rigid-ion Morse (force field) predicts that Al2O3 [Pbcn] has a volume of 8 Å^3/atom. Measurements on Al2O3 (R-3c) find a volume of 8.50 Å³/atom (diffraction).
GGA-PBE predicts that the (110) face of zinc-blende CdSe (10.9 Å slab) has a valence band maximum below the vacuum level of 5.7 eV. When CdSe (phase not stated) is measured, the ionisation energy is 6.62 eV (single crystal, (110) face, 1x1 surface).
LAK gives a neutral Mo vacancy (site 4 of 4) in Mo4SSe7 [P3m1] (36-atom cell) (remark: doubtful: the moment doesn't fit the electron count, so bands are partly filled on this k-mesh) a net spin magnetisation per cell of 0.750 μ_B and a largest on-site spin moment of 0.144 μ_B.
GGA-PBEsol predicts that a neutral oxygen-site vacancy (V_O) (next to 1 Si) in Sn3SiO8 [Cmmm] (24-atom supercell, referenced to the pure elements) has a defect formation enthalpy ΔH_f of 4.0 eV.